Computed values

Ti3In5 (space group Pmmm) by TM -> computed energy gap 0.00 eV
Sn3O4 (space group P2_1/c), +1.2% biaxial strain in the (100) plane by r2SCAN+rVV10 (remark: without LO-TO splitting) -> highest Γ-point phonon frequency 703 cm⁻¹ [experiment: Sn3O4 (monoclinic, P21/c): highest zone-centre phonon 700 cm⁻¹ (film, 295 K, Raman)]
Ag2AlGaS3Te (space group P1) by DFT (r2SCAN) -> effective mass of electrons 0.19 m0
In7N2P4As (space group R3m), -0.75% uniaxial strain along [11-20] by DFT (r2SCAN) -> average volume per atom 23.0 Å^3/atom
NiO (space group R-3m), -2.25% uniaxial strain along [11-20] by hybrid DFT (HSE06) -> maximum phonon frequency at Γ (simulation cell) 562.0 cm⁻¹, maximum spin magnetic moment on a single atom 1.697 Bohr magnetons, total energy per atom referenced to zero strain 4.003 meV atom⁻¹, uniaxial stress σ (positive in tension) -6.178 GPa [experiment: unstrained NiO (rhombohedral, R-3m): ordered moment 2 μB (for Ni, neutron diffraction)]
Cu2ZnGeTe4 (space group I-4) by SevenNet-l3i5 (machine-learned potential) -> average volume per atom 28.0 Å^3/atom
CuAlO2 (space group R-3m) by GAM -> average volume per atom 9.8 Å^3/atom [experiment: volume 10.04 Å³/atom (diffraction)]
LiIn5 (space group P4/mmm) by MS-B86bl -> ΔHf -0.10 eV atom⁻¹
ZrCuNi3Ga (space group R3m) by PET-OMat-S (machine-learned potential) -> ΔHf -0.37 eV atom⁻¹
CsSrAs (space group P4/nmm) by BEEF-vdW -> lowest zone-center optical phonon frequency (negative if imaginary) 27.78 cm⁻¹
BaSrPtO3 (space group C2/m) by hybrid DFT (HSE06) -> computed minimum vertical band gap 2.119 eV
AuGaSe2 (space group P4_2/m), -1% biaxial strain in the (110) plane by DFT (LDA) -> average volume per atom 26.4 Å^3/atom